HSE06 hybrid DFT run on V2WNbSi4 (Pmm2) finished: calculated band gap E_g = 0.00 eV
HSE06 hybrid DFT run on Ba4N2FI (R-3m) finished: calculated band gap E_g = 1.95 eV
DFT-LDA run on CuPdSr2 (R3m) finished: calculated band gap E_g = 0.00 eV
HSE06 hybrid DFT run on Pt4SrO8 (R-3m) finished: calculated band gap E_g = 0.00 eV
HSE06 hybrid DFT run on KAuO2 (Cmcm), -1.5% biaxial strain in the (001) plane finished: calculated band gap E_g = 3.22 eV
GW (G0W0@r2SCAN) run on MgGa4As4Se (R3m), on the lattice of MgAl4As4Se finished: calculated band gap E_g = 1.37 eV
DFT (PBEsol) run on AlMn5 (P4/mmm) finished: calculated band gap E_g = 0.00 eV
HISS run on AlIn2BAs4 (Amm2) finished: calculated band gap E_g = 0.50 eV
r2SCAN+D3(BJ) run on AlLaF6 (Fm-3m) finished: calculated band gap E_g = 7.29 eV
HISS run on ZrSrO3 (C2/m) finished: calculated band gap E_g = 6.09 eV
HSE06 hybrid DFT run on AuTa (Cmmm) finished: calculated band gap E_g = 0.00 eV
HSE06 hybrid DFT run on AlMoOCl4 (C2), constrained to the MoTlOCl4 lattice finished: calculated band gap E_g = 0.00 eV
DFT (PBEsol) run on SnZrO4 (I41/amd) finished: calculated band gap E_g = 2.59 eV
HISS run on 2H-ZnSe, (10-10) plane strained biaxially by -3% finished: calculated band gap E_g = 2.98 eV; vs experiment: unstrained ZnSe (wurtzite, P63mc): band gap 2.8 eV (0 K, direct)
r2SCAN meta-GGA run on PdBi2 (Cmce) finished: calculated band gap E_g = 0.00 eV; vs experiment: PdBi2 (C2/m): band gap 0 eV (a metal, no gap)
HISS run on Hg5SnSe5Te (P3m1) finished: calculated band gap E_g = 0.00 eV
MS2 run on ordered In0.25Ga0.5Al0.25P (P-42m), (001) plane strained biaxially by -0.5% finished: calculated band gap E_g = 1.93 eV
DD-PBE0 run on Li3PSSe3 (Cm) finished: calculated band gap E_g = 3.68 eV
HSE12s+SOC run on NiCuCaP2 (I-4m2) finished: calculated band gap E_g = 0.00 eV
r2SCAN meta-GGA run on Cu3WTi4 (P4/mmm) finished: calculated band gap E_g = 0.00 eV
DD-RSH-CAM run on Be3As2 (P63/mmc) finished: calculated band gap E_g = 1.58 eV
HSE06 hybrid DFT run on Zn4CuIrSi2 (P-6m2) finished: calculated band gap E_g = 0.00 eV
DD-RSH-CAM run on Ti2ZrO6 (Cm) finished: calculated band gap E_g = 5.92 eV
HSE06 hybrid DFT run on K2ZnZrS4 (P2/m) finished: calculated band gap E_g = 1.66 eV
HISS+SOC run on Au3Pt (C2/m), +2.4% (001) biaxial strain, out-of-plane dimension fixed finished: calculated band gap E_g = 0.00 eV
DFT-LDA run on ordered Ba1.5Sr0.5GeSe4 (Pm) finished: calculated band gap E_g = 1.40 eV
evGW0@r2SCAN run on Ag3InGa2S6 (C2/m) finished: calculated band gap E_g = 2.04 eV
HISS run on CuLuOTe (P4/nmm) finished: calculated band gap E_g = 2.32 eV
HSE12 run on Au4CaP2 (R-3m) finished: calculated band gap E_g = 0.00 eV
MS0 run on CuPt-ordered Ga2PAs (R3m), +1% biaxial strain in the (0001) plane, other dimensions held finished: calculated band gap E_g = 1.29 eV; vs experiment: unstrained Ga2PAs (alloy, F-43m): band gap 2.0 eV (300 K)
HSE06 hybrid DFT run on GaPd3Ba2 (Pmm2) finished: calculated band gap E_g = 0.00 eV
HISS run on Sc3RuAl3Sn2 (P-62m) finished: calculated band gap E_g = 0.00 eV